Calculated properties

At the AM05 level, PbTiO2Se (space group P4mm, #99) (remark: doubtful) shows a conduction-band effective mass of 0.80 m0.
At the LDA level, CdCl2 (space group R-3m, #166) (remark: without LO-TO splitting) shows an ω_max(Γ) of 236 cm⁻¹.
According to r2SCAN, In4S3Se3 (space group R32, #155) ((10-10) plane strained biaxially by -3.6%) has a mean atomic volume of 23.3 Å3/atom.
According to rVV10, Ge2SbGaS5 (space group P3m1, #156) (remark: doubtful: the gap is so narrow that the bands may be inverted) has a harmonic mean of the directional hole effective masses of 0.640 m0.
According to LDA, NiAs-type BaO (space group P63/mmc, #194) has a calculated band gap of 2.40 eV. Experiment gives BaO (rocksalt, Fm-3m) a band gap of 4.0 eV.
According to PBE, Ni has a mean atomic volume of 11.0 Å3/atom. Experimentally, it has a volume of 10.94 Å³/atom (293 K, diffraction).
At the LDA level, AgNiIn2 (space group Pmm2, #25) (16 GPa) shows a calculated band gap of 0.00 eV.
According to r2SCAN, LaBiAl2O6 (space group P4/mmm, #123) (remark: doubtful) has a conduction-band effective mass of 0.44 m0.
At the PBEsol level, Lu2C2O7 (space group C2/m, #12) shows a crystal density of 7.099 g/cm3, an average nearest-neighbor distance ⟨d_NN⟩ of 1.524 Å, an a-axis length of 6.539 Å, a cell parameter along the b axis of 8.332 Å, a lattice parameter c of 4.242 Å and a β (conventional cell) of 100.4 °.
According to PBE, KLiTaNbO6 (space group C2, #5) has a formation enthalpy of -2.59 eV/atom.
According to PBE, Ni5Si3 (space group Cmmm, #65) has a DOS near E_F (about ±0.2 eV) of 0.444 states/eV per atom, a G_VRH of 73.55 GPa, an E_VRH of 196.7 GPa, a ν_H of 0.337, an aggregate compressional wave velocity V_P of 6.500 km/s and a S-wave velocity of the polycrystalline material of 3.221 km/s. As measured, Ni5Si3 (phase not stated) has a Young's modulus of 176.58 GPa.
At the PBEsol level, HfNbRu2Mo4 (space group P4/mmm, #123) shows a mean atomic volume of 15.5 Å3/atom.
According to PBEsol, In2GaPAs2 (space group Imm2, #44) has a mean atomic volume of 25.3 Å3/atom.
According to MACE-MPA-0 (machine-learned potential), Y2TeO6 (space group R-3, #148) has a bulk modulus of 21 GPa.
At the PBEsol level, TiSi2O6 (space group C222, #21) ((100) plane strained biaxially by -2.25%) shows a mean atomic volume of 15.5 Å3/atom.
According to optB86b-vdW, CoIr2Si6 (space group P-3m1, #164) (under uniaxial strain of +2% in the [1-100] direction) has a calculated band gap of 0.00 eV.
At the PBE level, In3Al5N8 (space group Pm, #6) (remark: doubtful: it includes the strain energy of another functional's geometry) shows a formation enthalpy of -0.75 eV/atom.
At the r2SCAN level, Sr2RuNbO6 (space group I4/m, #87) (+1.5% biaxial strain in (001), no Poisson relaxation) shows a net magnetization of 0.10 μ_B/atom.
At the PBEsol level, TaWCo6 (space group P4/mmm) (-3.6% uniaxial strain along [110], other dimensions held) shows a calculated band gap of 0.00 eV.
According to PET-MAD-S 1.6 (machine-learned potential), InYAl2N4 (space group P3m1, #156) has a C44 of 17.17 GPa, a ν_H of 0.375, an aggregate compressional wave velocity V_P of 6.608 km/s, a S-wave velocity of the polycrystalline material of 2.957 km/s and a θ_D from the mean sound velocity of 416.8 K.
According to PBEsol, In2AlAsSb2 (space group P3m1, #156) has a mean atomic volume of 30.5 Å3/atom.
According to PBEsol, fluorite-type Al2Cu (space group Fm-3m, #225) ((111) plane strained biaxially by -0.5%) has a DOS near E_F (about ±0.2 eV) of 0.278 states/eV per atom, a Fermi-surface average of v_F of 11.34 10⁵ m/s, an E_strained − E_unstrained of 0.508 meV atom⁻¹ and a mean in-plane stress (negative in compression) of -0.993 GPa.
At the LDA level, Cs2Cu2Cl3Br3 (space group Cm, #8) shows a net magnetization of 0.00 μ_B/atom.
At the PBE level, chalcopyrite MgSiN2 (space group I-42d) (+0.75% biaxial strain in the (001) plane) shows a static dielectric constant ε_0 of 9.2. In the lab, unstrained MgSiN2 (Pna21) shows a static permittivity of 10 (powder).